First-principles data

Task: estimate the GGA-PBE result for PtPdSi2 (space group P21/m) (-2% biaxial strain in the (001) plane).
Answer: mean density of states in a window of roughly ±0.2 eV centred on E_F 0.247 states/eV per atom

Q: What does WC give for orthorhombic RuNbN2 (space group Pmm2)?
A: The mean density of states in a window of roughly ±0.2 eV centred on E_F is 0.498 states/eV per atom and the average electron speed at the Fermi level is 3.485 10⁵ m/s.

Task: estimate the PW91 result for rhombohedral ordered Cd0.6Zn0.4O (space group R-3m) (remark: doubtful).
Answer: mean density of states in a window of roughly ±0.2 eV centred on E_F 0.021 states/eV per atom

Q: What does GGA-PBEsol give for orthorhombic TaReMo2P4 (space group Pmm2)?
A: The mean density of states in a window of roughly ±0.2 eV centred on E_F is 0.376 states/eV per atom.

Task: estimate the GGA-PBEsol result for monoclinic MoP2 (molybdenum diphosphide) (space group C2/m) (+1% uniaxial strain along [010]).
Answer: mean density of states in a window of roughly ±0.2 eV centred on E_F 0.239 states/eV per atom, energy relative to the unstrained structure 1.303 meV atom⁻¹ and uniaxial tensile stress (negative in compression) 2.873 GPa

Q: What does DFT-LDA give for orthorhombic MnPtCoNi5 (space group Pmmm)?
A: The mean density of states in a window of roughly ±0.2 eV centred on E_F is 1.454 states/eV per atom, the DOS spin polarization near E_F is -25.13 % and the maximum local spin moment is 2.856 Bohr magnetons.

Q: What does r²SCAN give for tetragonal MnFeNi6 (space group P4/mmm)?
A: The mean density of states in a window of roughly ±0.2 eV centred on E_F is 0.469 states/eV per atom, the DOS spin polarization near E_F is -37.64 % and the maximum local spin moment is 3.690 Bohr magnetons.

Q: What does DFT-LDA give for hexagonal Ru3Ga (space group P63/mmc) (remark: doubtful: the average over energy may be far from the value at the Fermi level itself, and can even change the other way)?
A: The mean density of states in a window of roughly ±0.2 eV centred on E_F is 1.489 states/eV per atom.

Q: What does r²SCAN give for orthorhombic Ti2TaMoSi4 (space group Pmm2)?
A: The mean density of states in a window of roughly ±0.2 eV centred on E_F is 0.387 states/eV per atom.

Task: estimate the GGA-PBE result for cubic Mo6IrAu (space group Pm-3) (+3% biaxial strain in the (110) plane).
Answer: mean density of states in a window of roughly ±0.2 eV centred on E_F 1.034 states/eV per atom, energy relative to the unstrained structure 26.29 meV atom⁻¹ and average in-plane normal stress (+ tensile, − compressive) 8.938 GPa

Q: What does GGA-PBEsol give for hexagonal CoPd (space group P-6m2) (+1.5% uniaxial strain along [0001])?
A: The mean density of states in a window of roughly ±0.2 eV centred on E_F is 1.036 states/eV per atom, the average electron speed at the Fermi level is 3.345 10⁵ m/s, the DOS spin polarization near E_F is -73.70 %, the maximum local spin moment is 1.929 Bohr magnetons, the energy relative to the unstrained structure is 2.690 meV atom⁻¹ and the uniaxial tensile stress (negative in compression) is 4.430 GPa.
In the lab, unstrained Co0.5Pd0.5 (alloy, Fm-3m) shows an ordered moment of 1.97 μB (for Co, magnetic diffuse neutron scattering).

Q: What does r²SCAN give for rhombohedral Ni3Au3Al2 (space group R3m) (at 20 GPa)?
A: The mean density of states in a window of roughly ±0.2 eV centred on E_F is 0.471 states/eV per atom.